Simulation summary

DFT-PBEsol predicts that the (0001) rh-In₂O₃ surface (thickness t = 9.7 Å) has a mean nearest-neighbor separation of 2.083 angstrom, a vertical distance between the film's topmost and bottommost nuclei of 7.376 angstrom and a minimum atomic pair distance r_min of 1.994 angstrom. DFT-PBEsol gives the v_V⁰ defect (site 1 of 2) in orthorhombic V₂WNbO₈ (space group Cmm2, #35) (24-atom supercell) a D(E) averaged from about 0.4 eV below to about 0.4 eV above EF of 0.380 states/eV per atom, a spin polarization near the Fermi level of 64.64 %, a total spin magnetic moment of the cell of 4.972 μB and a largest atomic spin magnetic moment of 1.454 μB. MACE-MPA-0 (machine-learned potential) gives the (1 0 0) orthorhombic HfGeO₄ surface (space group Cmmm, #65) (thickness t = 9.7 Å) a specific surface energy of 0.76 J/m². Experimentally, GaP (P63mc) has a band gap of 2.19 eV (nanostructure, film, 10 K, photoluminescence excitation). revPBE gives hexagonal GaP a computed band gap of 1.41 eV. DFT-r2SCAN gives the (0 1 0) monoclinic VNbO₅ surface (space group Cm, #8) (thickness t = 3.7 Å) a computed band gap of 2.63 eV. DFT-PBEsol predicts that O substituting for H in ε-TiH2 (space group I4/mmm) (6.25% O) has a D(E) averaged from about 0.4 eV below to about 0.4 eV above EF of 0.428 states/eV per atom. DFT-PBE predicts that orthorhombic Mo₅Nb (space group Cmmm, #65) has a D(E) averaged from about 0.2 eV below to about 0.2 eV above EF of 0.549 states/eV per atom. DFT-PBE gives Heusler Ni₂MnSi a unit-cell edge length a of 5.696 angstrom, a crystal density of 7.205 g/cm^3, a mean nearest-neighbor separation of 2.466 angstrom and a minimum atomic pair distance r_min of 2.466 angstrom. DFT (LDA) predicts that Al2Ga4P3As3 (space group Cm) (remark: doubtful: it includes the strain energy of another functional's geometry) has a formation energy per atom of -0.38 eV per atom. DFT (LDA) gives the (112̄0) trigonal LiBSe₂ surface (space group P3m1, #156) (thickness t = 3.5 Å) a VBM depth below vacuum of 5.81 eV. DFT-PBEsol gives the In_Al defect in layered hexagonal AlN (on 1 of 16 sublattice sites) a unit-cell edge length a of 3.328 angstrom, a c of 4.213 angstrom, a mean dopant-site bond length (CN = 5) of 2.132 angstrom and a ΔV_atom/V_atom of 3.420 %. In the lab, C (P63/mmc) shows a = 2.46, c = 6.67 Å (graphite). rVV10 gives graphite (C) (space group P63/mmc) a unit-cell edge length a of 2.471 angstrom and a c of 6.703 angstrom. As measured, CdSe (P63mc) has a volume of 28.05 Å³/atom (diffraction). DFT-PBE predicts that zinc-blende CdSe (space group F-43m) has a volume per atom of 29.6 Å^3/atom. DFT-PBEsol predicts that the V_Se⁰ defect in tetragonal Zn₃SeTe₂ (space group I4̄m2, #119) (30-atom supercell) has a computed widest DOS gap near the Fermi level EF of 1.448 eV and a computed gap between the highest occupied and lowest unoccupied levels of 1.448 eV. DFT-PBEsol gives the (112̄0) trigonal HgCdTe₂ surface (space group P3m1, #156) (thickness t = 9.2 Å) a VBM depth below vacuum of 5.21 eV. PBE+D3(BJ) predicts that monoclinic GaIn₂Se₃ (space group Cm, #8) has a unit-cell edge length a of 20.52 angstrom, a b-axis lattice constant of 3.941 angstrom, a c of 8.518 angstrom, a crystal density of 5.371 g/cm^3, a mean nearest-neighbor separation of 2.580 angstrom and a β (conventional cell) of 105.7 deg. HSE03 predicts that an atomically thin sheet of GeS has a CBM depth below vacuum of 3.02 eV. DFT-PBE gives the V_Sn⁰ defect in rhombohedral SnSiGe₂ (space group R3m, #160) (supercell size: 28 atoms, reference: pure elements) a defect formation energy of 1.77 eV. DFT-PBE gives the (100) surface of Fe2Co5 (space group C2/m) (8.1 Å film) a D(E) averaged from about 0.2 eV below to about 0.2 eV above EF of 0.890 states/eV per atom, a spin polarization near the Fermi level of -63.10 % and a largest atomic spin magnetic moment of 2.833 μB. PBE0@PBE predicts that the (0 1 0) monoclinic Ga₃PAsSb surface (space group Cm, #8) (thickness t = 8.1 Å) has a computed minimum direct energy gap of 2.380 eV. revTPSS predicts that Bi2Sb2S3Te3 (space group C2/m) (remark: doubtful: it includes the strain energy of another functional's geometry) has a formation energy per atom of -0.21 eV per atom. PET-MAD-S 1.6 (machine-learned potential) predicts that the (0 1 0) orthorhombic CoTiSi surface (space group Pnma, #62) (thickness t = 3.7 Å) has a specific surface energy of 2.59 J/m². DFT-r2SCAN predicts that the V_S⁰ defect in polydymite (Ni₃S₄) (Ni-rich environment, 28 atoms per supercell) has a defect formation energy of 0.62 eV. r2SCAN+rVV10 predicts that a neutral Si-on-Ni antisite (next to 2 Co, 4 Ge, 2 Ni and 2 Si) in CoNi3SiGe3 (space group Pm) (32-atom cell, from the pure elements) (remark: doubtful: it includes the strain energy of another functional's geometry) has a defect formation energy of 2.24 eV. Experimentally, SiO2 (amorphous) has an ionisation energy of 9.4 eV. r2SCAN+D3(BJ) predicts that the (0001) surface of α-quartz SiO2 (space group P3221) (7.3 Å film) has a VBM depth below vacuum of 8.77 eV. DFT-PBE gives the (1 1 0) tetragonal CdAg₂Li surface (space group P4/mmm, #123) (thickness t = 9.1 Å) a D(E) averaged from about 0.2 eV below to about 0.2 eV above EF of 0.388 states/eV per atom. DFT-PBE gives the Ag_Ni defect in tetragonal Ni₂LuB₂C (space group I4/mmm, #139) (on 1 of 10 sublattice sites) a D(E) averaged from about 0.4 eV below to about 0.4 eV above EF of 0.433 states/eV per atom. Experimentally, Sb2Se3 (orthorhombic, Pbnm setting, Pnma) has an ionisation energy of 5.13 eV ((100) face, XPS valence band edge and secondary electron cut-off). r2SCAN+D4 gives a sheet of Sb2Se3 (space group Pnma) (2 layers) a VBM depth below vacuum of 5.12 eV. r2SCAN+D3(BJ) gives monoclinic TiHfS₂Se₂ (space group P2/m, #10) a volume per atom of 22.2 Å^3/atom. DFT-PBE predicts that PtInGa (space group F-43m) has a unit-cell edge length a of 6.268 angstrom. DFT-PBE predicts that Cd substituting for Mg in PtMg2 (space group Fm-3m) (1 in 16) has a D(E) averaged from about 0.4 eV below to about 0.4 eV above EF of 0.311 states/eV per atom. As measured, NiSi (Pnma) has a volume of 12.09 Å³/atom (diffraction). DFT-r2SCAN predicts that orthorhombic NiSi (space group Pmmn, #59) has a volume per atom of 11.3 Å^3/atom.